{"formula": "tetragonal lithium indium oxide", "xc": "r²SCANh", "theoretical lowest direct bandgap [eV]": 4.10, "theoretical density [g/cm3]": 5.91, "energy above the convex hull of competing phases [meV atom⁻¹]": -43}
{"formula": "NaBiS2", "sg": "C2/c", "xc": "HSE06+D3", "theoretical lowest direct bandgap [eV]": 1.30, "theoretical density [g/cm3]": 5.49, "energy above the convex hull of competing phases [meV atom⁻¹]": 15, "measured": "NaBiS2 (alloy, Fm-3m): band gap = 1.4 eV (nanostructure, optical absorption)"}